Computed values

formula	symmetry	case	functional	volume per atom [A^3/atom]	lab value
nisbite (NiSb2)	-	biaxially strained by -0.8% in the (010) plane	GGA-PBEsol	20	unstrained NiSb2 (Pnnm): volume 20.95 Å³/atom (diffraction)
ordered SnS0.25Se1.75	Pm, no. 6	-	PBE+D3(BJ)	26	-
A15 SnZr3	-	-	SevenNet-0 (machine-learned potential)	23	volume 22.31 Å³/atom (diffraction)
Co5MnPd2	P3m1, no. 156	-	MACE-MPA-0 (machine-learned potential)	13	-
alpha-AlH3	-	[0001] axis strained uniaxially by -1%	PET-OMAD-S (machine-learned potential)	8	unstrained AlH3 (Pnnm): volume 9.52 Å³/atom (293 K, diffraction)
HfTi3O8	Pmmm	-	GGA-PBE	11	-
ordered Sn0.5Ge0.25Si0.25	Pmm2, no. 25	biaxially strained by -2% in the (001) plane	PET-OMat-S (machine-learned potential)	28	-
CuLuO2	R-3m, no. 166	at a pressure of 1.5 GPa	r²SCAN	14	-
ordered ZrS1.75Se0.25	Pm, no. 6	-	PBE+D3(BJ)	22	-
Nb3Br8	R-3m	-1% biaxial strain in the (0001) plane	PBE+D3(BJ)	25	unstrained Nb3Br8 (R-3m): volume 25.64 Å³/atom (diffraction)
NiAs-type PtSb	-	biaxially strained by +2% in the (11-20) plane	GGA-PBE	22	unstrained PtSb (P63/mmc): volume 20.20 Å³/atom (diffraction)
Ta2ReMoS8	Pmm2	-	DFT-LDA	17	-
WMoS2Se2	P-6m2	-	r2SCAN+D3(BJ)	19	-
W2SSeTe2	P3m1	at 1 GPa	DFT-LDA	20	-
AsCNb2 MAX phase	P63/mmc, no. 194	biaxially strained by -1.2% in the (0001) plane	GGA-PBEsol	14	-
SnF2	Fm-3m	-	DFT-LDA	16	SnF2 (P212121): volume 18.11 Å³/atom (diffraction)